{"compound": "ordered Cs0.5K0.5Au", "space_group": "P4/mmm", "method": "PET-OMat-S (machine-learned potential)", "mean atomic volume [Å³ per atom]": 36.6}
{"compound": "AgCl4Sb", "space_group": "C2/m", "system": "+2% biaxial strain in the (100) plane", "method": "PBE+D3(BJ)", "mean atomic volume [Å³ per atom]": 27.3}
{"compound": "VSi (vanadium silicide)", "space_group": "Fm-3m", "method": "DFT-PBE", "mean atomic volume [Å³ per atom]": 14.6}
{"compound": "GeSi3", "space_group": "P3m1", "system": "-2% biaxial strain in the (10-10) plane", "method": "DFT (LDA)", "mean atomic volume [Å³ per atom]": 19.5}
{"compound": "Bi5Sb3 (bismuth antimonide)", "space_group": "R3m", "method": "r2SCAN+rVV10", "mean atomic volume [Å³ per atom]": 33.9}
{"compound": "HLuO2", "space_group": "Pmn21", "method": "MACE-MPA-0 (machine-learned potential)", "mean atomic volume [Å³ per atom]": 10.8}
{"compound": "RuPt2Ni3Si3 (ruthenium platinum nickel silicide)", "space_group": "Amm2", "method": "SevenNet-l3i5 (machine-learned potential)", "mean atomic volume [Å³ per atom]": 12.6}
{"compound": "wurtzite AlN", "space_group": "P63mc", "system": "-1.5% biaxial strain in the (11-20) plane", "method": "SevenNet-l3i5+D3(BJ) (machine-learned potential)", "mean atomic volume [Å³ per atom]": 10.2, "experiment": "unstrained AlN (P63mc): volume = 10.43 Å³/atom (diffraction)"}
{"compound": "ordered MoS1.5Se0.5", "space_group": "P3m1", "method": "PBE+D3(BJ)", "mean atomic volume [Å³ per atom]": 17.8}
{"compound": "ScGa3O6", "space_group": "Cm", "method": "GFN1-xTB (tight binding)", "mean atomic volume [Å³ per atom]": 10.3}
{"compound": "GeO4Zr", "space_group": "I-4m2", "method": "DFT (LDA)", "mean atomic volume [Å³ per atom]": 12.2, "experiment": "GeO4Zr (I41/a): volume = 10.41 Å³/atom (diffraction)"}
{"compound": "intermetallic MnFePdNi5", "space_group": "Immm", "system": "+1.2% biaxial strain in the (010) plane", "method": "MACE-MPA-0 (machine-learned potential)", "mean atomic volume [Å³ per atom]": 12.2}